Co3NiF4Br4 (Cm); rVV10; net spin moment: 0.9 μ_B/atom
PbCl4 (I-42m), at 3 GPa; PET-OMat-S+D3(BJ) (machine-learned potential); volume per atom: 26 Å3/atom; vs observed: PbCl4 (C2/c) at ambient pressure: volume 30.40 Å³/atom (150 K, diffraction)
In2 Nb2 Ni1 Pd1 Zn2 (P-4m2, No. 115); r²SCAN+rVV10; calculated E_g: 0.0 eV
InGa4P2As3 (I-4m2); r2SCAN; ΔE_f: -0.4 eV per atom
Ga2B2As3Sb (Cm); PBEsol; ΔE_f: 0.1 eV per atom
Ca2 O4 Sn1 (Pbam, No. 55), P = 3 GPa; r2SCAN; distance from Ca to its farthest first-shell neighbor: 2.750 Å; ΔV/V_0: -2.148 %
Hf1 S2 Se2 V1 (C2/m, No. 12); TM; net spin moment: 0.2 μ_B/atom
Ga4AlN3Sb2 (R3m); HISS; volume per atom: 16 Å3/atom